Computed values

mBEEF predicts that AlY₂LaC (#10) has an electronic DOS in a window of about ±0.4 eV centered on the Fermi energy of 0.426 states/eV per atom.

DFT (PBEsol) predicts that La-site Ti in NiLaSrO₄ (#63) (1 of 4 replaced) has an electronic DOS in a window of about ±0.4 eV centered on the Fermi energy of 0.234 states/eV per atom, a spin polarization near the Fermi level of -10.65 %, a total magnetization of the cell of 1.754 μB and a highest spin moment of any atom of 0.862 μB.

HSE06 hybrid DFT predicts that Au₇Sb₃ (#12) has an electronic DOS in a window of about ±0.4 eV centered on the Fermi energy of 0.307 states/eV per atom.

DFT (PBEsol) predicts that Ag-site Cd in AgCo (#164) (1 of 18 replaced) has an electronic DOS in a window of about ±0.4 eV centered on the Fermi energy of 0.704 states/eV per atom, a spin polarization near the Fermi level of -56.96 %, a total magnetization of the cell of 31.03 μB and a highest spin moment of any atom of 1.795 μB.

HSE12s predicts that KCo2Se2 (I4/mmm) has an electronic DOS in a window of about ±0.4 eV centered on the Fermi energy of 0.154 states/eV per atom, a spin polarization near the Fermi level of -100 % and a highest spin moment of any atom of 2.436 μB. Experiment gives it an ordered moment of 0.72 μB (single crystal, for Co, SQUID-VSM magnetisation).

DFT-LDA gives Ge-site In in MoTiSiGe (#25) (1 of 8 replaced) an electronic DOS in a window of about ±0.4 eV centered on the Fermi energy of 0.727 states/eV per atom.

r2SCAN meta-GGA gives Ni substituting for Pd in Co3PdN (Pm-3m) (1 in 8) an electronic DOS in a window of about ±0.4 eV centered on the Fermi energy of 0.642 states/eV per atom, a spin polarization near the Fermi level of -76.37 %, a total magnetization of the cell of 45.15 μB and a highest spin moment of any atom of 1.788 μB.

r2SCAN meta-GGA gives As-site P in Mn₂VAs (#225) (1 of 8 replaced) an electronic DOS in a window of about ±0.4 eV centered on the Fermi energy of 0.347 states/eV per atom.

r2SCAN meta-GGA predicts that W₂B (#140) has an electronic DOS in a window of about ±0.4 eV centered on the Fermi energy of 0.503 states/eV per atom.

DFT (PBEsol) gives Pb₂Ti₆O (#164) an electronic DOS in a window of about ±0.4 eV centered on the Fermi energy of 1.050 states/eV per atom.

r2SCAN+D3(BJ) gives the neutral H interstitial in AlRu₄Ti₅ (#123) (supercell size: 40 atoms) an electronic DOS in a window of about ±0.4 eV centered on the Fermi energy of 0.469 states/eV per atom.

DFT-LDA gives Ga₂ZnAgSc₄ (#166) an electronic DOS in a window of about ±0.4 eV centered on the Fermi energy of 0.766 states/eV per atom.

DFT (PBEsol) gives Al-site Sn in AlPd₆Mo (#123) (1 of 4 replaced) an electronic DOS in a window of about ±0.4 eV centered on the Fermi energy of 0.705 states/eV per atom, a spin polarization near the Fermi level of 12.69 % and a highest spin moment of any atom of 0.454 μB.

AM05 gives Sn₅AlMn₆Zr (#187) (remark: doubtful: the average over energy may be far from the value at the Fermi level itself, and can even change the other way) an electronic DOS in a window of about ±0.4 eV centered on the Fermi energy of 0.648 states/eV per atom and a spin polarization near the Fermi level of 7.42 %.

r2SCAN meta-GGA predicts that TiZr₂C₂ (#12) has an electronic DOS in a window of about ±0.4 eV centered on the Fermi energy of 0.441 states/eV per atom.

HSE06+D3(BJ) predicts that Mo₂TaZrS₈ (#187) has an electronic DOS in a window of about ±0.4 eV centered on the Fermi energy of 0.209 states/eV per atom.

GAM gives CrMoFe8Rh2 (P-4m2) (remark: doubtful) an electronic DOS in a window of about ±0.4 eV centered on the Fermi energy of 1.006 states/eV per atom, a spin polarization near the Fermi level of -17.62 % and a highest spin moment of any atom of 3.028 μB.

mBEEF gives Sr2MnRh4Sb3 (P-4m2) (remark: not the ground state) an electronic DOS in a window of about ±0.4 eV centered on the Fermi energy of 0.599 states/eV per atom, a spin polarization near the Fermi level of -2.58 % and a highest spin moment of any atom of 4.181 μB.

SOGGA gives La-site Ta in Au₅La (#191) (1 of 6 replaced) an electronic DOS in a window of about ±0.4 eV centered on the Fermi energy of 0.519 states/eV per atom.

mTASK gives Mg-site Cd in PdYMg (#189) (1 of 9 replaced) an electronic DOS in a window of about ±0.4 eV centered on the Fermi energy of 0.644 states/eV per atom.

DFT-LDA predicts that Ba-site Y (site 1 of 2) in six-layer hexagonal RuBaO₃ (1 of 6 replaced) has an electronic DOS in a window of about ±0.4 eV centered on the Fermi energy of 0.636 states/eV per atom.

HISS gives a neutral vacancy on the Ag sublattice (12-fold site) in InCuAg₄ (#123) (supercell size: 24 atoms) an electronic DOS in a window of about ±0.4 eV centered on the Fermi energy of 0.256 states/eV per atom.

r2SCAN+SOC predicts that Al-site Si in AlPdPt (#62) (1 of 8 replaced) has an electronic DOS in a window of about ±0.4 eV centered on the Fermi energy of 0.324 states/eV per atom.

DFT (PBEsol) predicts that Ga₃ZnPt₄La₂ (#115) has an electronic DOS in a window of about ±0.4 eV centered on the Fermi energy of 0.621 states/eV per atom.

r2SCAN+SOC gives Ta-site Sc (3-fold site) in AlTa₃C₂ (#194) (1 of 24 replaced) an electronic DOS in a window of about ±0.4 eV centered on the Fermi energy of 0.243 states/eV per atom.

WC predicts that Pt₃Rh₈ (#12) has an electronic DOS in a window of about ±0.4 eV centered on the Fermi energy of 1.544 states/eV per atom.

DFT (PBEsol) gives a neutral In vacancy in Ru2InSn (P4/mmm) (32-atom cell) (remark: doubtful) an electronic DOS in a window of about ±0.4 eV centered on the Fermi energy of 0.863 states/eV per atom.

r2SCAN-L gives IrY₂LaO₇ (#63) an electronic DOS in a window of about ±0.4 eV centered on the Fermi energy of 0.276 states/eV per atom, a spin polarization near the Fermi level of -46.80 % and a highest spin moment of any atom of 1.100 μB.

DFT (PBEsol) gives Ga-site Si in GaPdO₂ (#194) (Si doping level: 25%) an electronic DOS in a window of about ±0.4 eV centered on the Fermi energy of 0.285 states/eV per atom.

GAM gives MnMoFe₂ (#71) (remark: doubtful) an electronic DOS in a window of about ±0.4 eV centered on the Fermi energy of 0.926 states/eV per atom, a spin polarization near the Fermi level of 11.71 % and a highest spin moment of any atom of 2.905 μB.

HSE06 hybrid DFT predicts that Cu-site Mn in CuAg₅ (#164) (1 of 4 replaced) has an electronic DOS in a window of about ±0.4 eV centered on the Fermi energy of 0.241 states/eV per atom, a spin polarization near the Fermi level of -6.86 %, a total magnetization of the cell of 4.574 μB and a highest spin moment of any atom of 4.639 μB.

DFT (PBEsol) gives Ni-site Co in Ni₃PdLaB (#191) (1 of 18 replaced) an electronic DOS in a window of about ±0.4 eV centered on the Fermi energy of 0.444 states/eV per atom.